Calculated properties

DD-r2SCANH gives trigonal cesium hexachlorocerate(IV) (Cs2CeCl6) (P-3m1) a computed band gap of 5.10 eV.

MVS gives hexagonal IrGe (P63/mmc) a computed band gap of 0.00 eV. Experimentally, IrGe (B13, MnP type, Pnma) has a band gap of 0 eV (a metal, no gap).

rSCAN predicts that pyrochlore Sc2Si2O7 (Fd-3m) has a computed band gap of 4.31 eV.

LAK gives TiSnPtSe6 (P312) (at 6 GPa) a computed band gap of 0.00 eV.

WC predicts that In2Al2PAs3 (P3m1) has a computed band gap of 0.44 eV.

HSE06 gives KMg4Bi3 (P4/mmm) a computed band gap of 0.91 eV.

MN12-SX gives antifluorite magnesium germanide (Fm-3m) a computed band gap of 0.71 eV. Experimentally, it has a band gap of 0.54 eV (polycrystal).

PBEsol+DMFT predicts that orthorhombic ordered Mo0.5W0.5TlO4 (Cmmm) has a computed band gap of 0.00 eV.

ωB97X predicts that orthorhombic lanthanum chromium oxide (LaCrO3) (Imma) has a computed band gap of 9.52 eV. In experiments on LaCrO3 (Pnma), the band gap is 3.21 eV (powder).

HISS gives orthorhombic Mo2WPt6Cu3 (Cmmm) (+2% (001) biaxial strain, out-of-plane dimension fixed) a computed band gap of 0.00 eV.

vdW-DF3-opt1 predicts that tetragonal Ti2RuNiBi2 (I-42d) has a computed band gap of 0.34 eV.

HSE06 predicts that orthorhombic Mg2BeS2Te (Cmc21) has a computed band gap of 3.95 eV.

LDA predicts that AsPTe3 (C2/m) has a computed band gap of 0.00 eV.

HSE06 predicts that CdRuNi2C (P4/mmm) has a computed band gap of 0.00 eV.

RS-DDH gives CH7F5N6O2S (P-1) (at 3 GPa) a computed band gap of 6.67 eV.

vdW-DF2 predicts that rhombohedral Mg2AlBiO6 (R3) (+0.8% equibiaxial strain in (0001)) has a computed band gap of 1.81 eV.

r2SCAN gives rhombohedral In2PbMnCl6 (R-3) a computed band gap of 2.51 eV.

r2SCAN+rVV10 predicts that SnC2N2O2 (P-1) has a computed band gap of 3.42 eV.

vdW-DF gives tetragonal MoIr3Pt4 (I4/mmm) a computed band gap of 0.00 eV.

SCAN gives trigonal La3LuSc2O9 (P3m1) (-1% equibiaxial strain in (0001)) a computed band gap of 3.28 eV.

r2SCAN predicts that trigonal SrNb2Se6 (P-31m) has a computed band gap of 0.78 eV.

HSE12s+SOC predicts that orthorhombic NbMo2Pt2Al4 (C222) (at 4 GPa) has a computed band gap of 0.00 eV.

HSE06 predicts that alpha-cristobalite silicon dioxide has a computed band gap of 7.40 eV. Experiment gives SiO2 (amorphous, fused silica) a band gap of 9.0 eV (298 K).

HSE06 predicts that hexagonal Mg3RuPd2Pb3 (P-62m) has a computed band gap of 0.00 eV.